Ga4HfV2 (I4/mmm) by r2SCAN => volume 15 Å³ per atom
YNi4B (P6/mmm) by r2SCAN => shear modulus 84 GPa, Young's modulus 216 GPa
AlLiNi3O5 (C2/m) by HSE06 => Young's modulus in HSE06 286 GPa, shear modulus in HSE06 114 GPa, bulk modulus in HSE06 192 GPa, acoustic impedance 43.76 MRayl
BaCu3O4 (Cmmm) by r2SCAN => largest atomic moment 0.57 μB, magnetisation 0.00 T
MgZnSi2As4 (I-4) by r2SCAN => volume 22 Å³ per atom
MnO4Rh2 (Fd-3m) by HSE06 => net moment 0.0 μB per atom
D88 Si3Zr5 by r2SCAN => energy of formation -0.9 eV per atom [experiment: formation enthalpy = -138 kcal/mol (298 K)]
BaSb2Se4 (P21/c) by r2SCAN => volume 31 Å³ per atom [experiment: volume = 29.31 Å³/atom (diffraction)]